First-principles data

LDA run on Mg3 S2 Se1 in P-3m1, +2% biaxial (11-20) strain at constant perpendicular cell length finished: calculated minimum direct band gap = 2.519 eV
PBEsol run on orthorhombic MgSiN2 in Pna21, +2% biaxial strain in the (010) plane finished: average electron effective mass = 0.34 mₑ
TPSS run on C3 Si2 W1 in P3m1 finished: DOS within ~0.2 eV of E_F = 0.277 states/eV per atom
RPBE run on Hf2ZrTiO8 in P-42m, +1.2% biaxial strain in the (001) plane finished: calculated minimum direct band gap = 3.470 eV
HSEsol run on Br3 I3 Na2 Sn1 in Fmm2 finished: calculated VBM–CBM gap = 1.36 eV
r2SCAN+rVV10 run on ordered Sn0.5Ge0.5O in P4/nmm (remark: doubtful: it includes the strain energy of another functional's geometry) finished: formation energy = -1.22 eV atom⁻¹
r²SCAN run on CsAuSe in Cmcm finished: volume = 36.9 Å³ per atom; vs lab value: volume 35.34 Å³/atom (diffraction)
r2SCAN+rVV10 run on HfTaNbC3 in P3m1, -3% uniaxial strain along [0001] finished: DOS within ~0.2 eV of E_F = 0.238 states/eV per atom
PBEsol run on Zr3NbO8 in R-3m finished: formation energy = -3.24 eV atom⁻¹
WC run on Lu2 Nb1 O8 Ta1 in P2, -0.75% uniaxial deformation along [100] finished: calculated minimum direct band gap = 3.646 eV
LDA run on silicon(IV) selenide (SiSe2) in Ibam, (100) biaxial strain, ε = -1.5% finished: volume = 25.8 Å³ per atom; vs lab value: unstrained SiSe2 (Ibam): volume 28.28 Å³/atom (diffraction)
PBEsol run on ordered In0.5Ga0.5N in R3m finished: volume = 13.4 Å³ per atom